Simulation summary

Task: estimate the GGA-PBE result for ordered MgSe0.25Te0.75 (space group P3m1) (+1.5% isotropic strain within the (0001) plane).
Answer: a-axis lattice constant 4.589 Å, c 14.49 Å, D_calc 3.513 g/cc, average nearest-neighbour interatomic distance 2.743 Å, smallest first-neighbour distance of selenium 2.589 Å and longest Se–X distance (X = first-shell neighbor) 2.719 Å

Q: What does GGA-PBEsol give for MnZnS2 (space group Cm)?
A: The a-axis lattice constant is 6.482 Å, the cell parameter along the b axis is 3.812 Å, the c is 6.330 Å, the D_calc is 3.916 g/cc, the average nearest-neighbour interatomic distance is 2.309 Å and the angle between the a and c axes of the conventional cell is 90.66 °.

Task: estimate the GGA-PBE result for ordered Hf0.5Zr0.5N (space group Pmmn).
Answer: V/N 12 A^3/atom

Q: What does HSE06 give for a two-dimensional (2D) nanosheet of MoS3 (ε_xx = +1.5%, other strain components zero, x ∥ shortest lattice vector) (remark: doubtful: the cells may differ in a second way, such as a distortion that only some of them made, so their differences needn't come from the stated change)?
A: The EA is 5.2 eV.

Task: estimate the GGA-PBEsol result for ordered Ga0.25Al0.75P0.75As0.25 (space group Cm) (+1% isotropic strain within the (001) plane).
Answer: a-axis lattice constant 13.06 Å, cell parameter along the b axis 3.939 Å, c 6.711 Å, D_calc 3.116 g/cc, average nearest-neighbour interatomic distance 2.383 Å and smallest first-neighbour distance of aluminum 2.363 Å

Task: estimate the GGA-PBEsol result for Sn2GePb (space group P3m1) (uniaxial ε_[0001] = -3%, ε_⊥ = 0).
Answer: average nearest-neighbour interatomic distance 2.716 Å, smallest first-neighbour distance of lead 2.688 Å and longest Pb–X distance (X = first-shell neighbor) 2.806 Å

Q: What does GGA-PBEsol give for a two-dimensional (2D) nanosheet of VBr3?
A: The workfunction is 5.5 eV.

Task: estimate the GGA-PBE result for Ga6Fe6Sc (space group Immm).
Answer: magnetic moment per atom 0.8 μB per atom

Task: estimate the HSE06 result for Al2GaScO6 (space group R3).
Answer: calculated bandgap 6.0 eV

Task: estimate the rev-vdW-DF2 result for h-BN (-1.5% isotropic strain within the (0001) plane).
Answer: ΔE vs. the undeformed cell 14.12 meV per atom and mean in-plane stress σ_∥ (positive = tensile) -17.32 GPa

Task: estimate the SevenNet-l3i5 (machine-learned potential) result for NbZr7C4 (space group R3m).
Answer: min. optical phonon freq. at Γ (imag. as negative) 137.5 1/cm

Task: estimate the WC result for ScTiO3 (space group R3c).
Answer: magnetic moment per atom 0.2 μB per atom

Q: What does LDA give for MnW (space group Cmm2)?
A: The magnetic moment per atom is 0.5 μB per atom.

Task: estimate the vdW-DF-cx result for Sc2InGaO6 (space group R3).
Answer: hole eff. mass (directional harmonic avg.) 2.865 m0

Task: estimate the GGA-PBEsol result for AlScLa2O6 (space group C2/m).
Answer: hole eff. mass (directional harmonic avg.) 1.422 m0

Task: estimate the revPBE result for YGaP2 (space group P-4m2).
Answer: electron band mass 0.40 m0

Task: estimate the GGA-PBE result for MgGeO3 (space group R-3) (same cell size and shape as MgSnO3).
Answer: elastic constant C33 157.9 GPa, elastic constant C44 33.44 GPa, Poisson's ratio (Voigt–Reuss–Hill average) 0.226, longitudinal sound velocity v_l (polycrystalline) 5.864 km s⁻¹, transverse wave speed c_T in a polycrystalline solid 3.490 km s⁻¹ and elastic-constant Debye temperature T_D 506.6 K
Experiment gives unstrained MgGeO3 (ilmenite structure, R-3) a longitudinal speed of sound of 7.97 km/s (polycrystal) and a transverse speed of sound of 4.21 km/s (polycrystal).

Task: estimate the GGA-PBE result for MoPdTe4 (space group P-3m1) (2 GPa).
Answer: calculated bandgap 0.0 eV

Q: What does PBE+D3(BJ) give for PAsO4 (space group Pnma) (-1.6% isotropic strain within the (001) plane)?
A: The a-axis lattice constant is 8.242 Å, the cell parameter along the b axis is 4.981 Å, the c is 7.482 Å, the D_calc is 3.674 g/cc, the average nearest-neighbour interatomic distance is 1.593 Å and the smallest first-neighbour distance of arsenic is 1.834 Å.
When PAsO4 (Pnma) is measured, a = 8.431, b = 5.023, c = 7.204 Å (diffraction, on the paper's own axes).

Q: What does LAK give for Al2BiLaO6 (space group P4/mmm)?
A: The calculated lowest direct bandgap is 3.757 eV.

Task: estimate the GGA-PBE result for Sc2LuN3 (space group Immm) (uniaxial ε_[001] = +2.4%, ε_⊥ = 0) (remark: without LO-TO splitting).
Answer: ω_max(Γ) 520 1/cm

Q: What does PET-OMat-S (machine-learned potential) give for SrSi2 (space group P4132) (-4.5% biaxial strain in the (111) plane)?
A: The ΔE vs. the undeformed cell is 39.14 meV per atom and the mean in-plane stress σ_∥ (positive = tensile) is -5.817 GPa.

Q: What does r2SCAN+D3(BJ) give for In3Ga4AlSe8 (space group P3m1)?
A: The calculated bandgap is 1.1 eV.

Q: What does GGA-PBE give for SmMn6Si6 (space group P6/mmm)?
A: The E_f is -0.4 eV/atom.